Volume: theory against experiment

C4H4N2NiO10V4 (Cmcm). Calculations give 10.99 Å³/atom with r2SCAN+rVV10. Measurements give 11.31 Å³/atom (273 K, diffraction).

C14H8ClNO2 (P212121). Calculations give 9.609 Å³/atom with DFT (LDA), 10.46 Å³/atom with r2SCAN+D4 and 10.37 Å³/atom with r2SCAN+D3(BJ). Experiment gives 10.99 Å³/atom (294 K, diffraction).

Na3DyCl6 (P21/c). Calculations give 24.25 Å³/atom with r2SCAN+rVV10. Experiment gives 25.48 Å³/atom (293 K, diffraction).

Tl3CuNb2Se12 (P21/c). Calculations give 27.83 Å³/atom with r2SCANh, 27.15 Å³/atom with optB88-vdW and 25.75 Å³/atom with DFT-PBEsol. Measurements give 26.09 Å³/atom (175 K, diffraction).

K3Cu8S6 (C2/m). Calculations give 18.31 Å³/atom with DFT-r2SCAN. Experiment gives 18.72 Å³/atom (diffraction).

marcasite-type NiAs2. Calculations give 15.89 Å³/atom with TM, 16.26 Å³/atom with DFT-r2SCAN and 15.68 Å³/atom with DFT (LDA). Experiment gives 16.29 Å³/atom (diffraction) and 16.29 Å³/atom (diffraction).

C8H12IN3 (P-1). Calculations give 10.83 Å³/atom with r2SCAN+rVV10. Measurements give 11.36 Å³/atom (140 K, diffraction) and 11.38 Å³/atom (143 K, diffraction).

BaCaFe4O8 (P-31m). Calculations give 13.81 Å³/atom with DFT-r2SCAN, 13.99 Å³/atom with r2SCAN+U and 14.03 Å³/atom with DFT-PBE. In the lab it is 13.93 Å³/atom (diffraction).

NH4Li2Be2F7 (Pnma). Calculations give 8.87 Å³/atom with r2SCAN+rVV10 and 9.12 Å³/atom with DFT-r2SCAN. In the lab it is 9.50 Å³/atom (293 K, diffraction).

YBi2O4Br (P4/mmm). Calculations give 17.91 Å³/atom with DFT-PBE, 17.42 Å³/atom with DFT-r2SCAN and 16.97 Å³/atom with DFT-PBEsol. Experiment gives 17.10 Å³/atom (diffraction).

C5H8O3S (P-1). Calculations give 8.98 Å³/atom with r2SCAN+rVV10. Experiment gives 9.55 Å³/atom (293 K, diffraction).

C14H12CdN8S2 (P-1). Calculations give 11.35 Å³/atom with r2SCAN+rVV10. In the lab it is 12.01 Å³/atom (296 K, diffraction).

Na2ZnSi3O8 (P21). Calculations give 12.94 Å³/atom with DFT-HSE06 and 12.64 Å³/atom with DFT-r2SCAN. Measurements give 12.84 Å³/atom (diffraction).

MnP-type FeP (Pnma). Calculations give 11.34 Å³/atom with DFT-r2SCAN, 10.97 Å³/atom with DFT-PBEsol and 10.75 Å³/atom with DFT (LDA). In the lab it is 11.80 Å³/atom (diffraction).

lawrencite (FeCl2) (R-3m). Calculations give 20.9 Å³/atom with DFT-PBEsol, 24.98 Å³/atom with DFT-HSE06 and 24.96 Å³/atom with PBE0. In the lab it is 21.91 Å³/atom (diffraction).

C6H8O4 (P-1). Calculations give 8.774 Å³/atom with SevenNet-0+D3(BJ) (machine-learned potential), 9.084 Å³/atom with HSE06+D3 and 8.75 Å³/atom with r2SCAN+D3(BJ). Measurements give 9.30 Å³/atom (150 K, diffraction).